Simulation summary

ordered Hf0.5Zr0.5SiO4 (space group No. 119); DFT-LDA; volume: 11 Å³/atom
rhombohedral Sb (space group No. 166); PBE+D3(BJ); volume: 30 Å³/atom [measured: volume 30.20 Å³/atom (diffraction)]
SnCN2H5Br3 (space group No. 38); DFT-LDA; volume: 16 Å³/atom
hexagonal BaS3Ti (space group No. 194); GGA-PBE; volume: 23 Å³/atom [measured: volume 22.92 Å³/atom (diffraction)]
gallium aluminum indium nitride (Ga3Al2InN6) (space group No. 157); PBEsol+D3; volume: 12 Å³/atom
ordered AlP0.75As0.25 (space group No. 38); GGA-PBEsol; volume: 21 Å³/atom
thallium arsenide (TlAs) (space group No. 216); GGA-PBE; volume: 32 Å³/atom
GeS2Sc2Te2 (space group No. 119); MACE-MPA-0 (machine-learned potential); volume: 25 Å³/atom
CdAlGaTe4 (space group I-4); DFT-LDA; volume: 31 Å³/atom
ordered CdSe0.75S0.25 (space group No. 215); GGA-PBE; volume: 29 Å³/atom
Hf4N3 (space group I4/mmm); PET-OMat-S (machine-learned potential); volume: 13 Å³/atom
B3N2P (space group No. 156); GGA-PBEsol; volume: 8 Å³/atom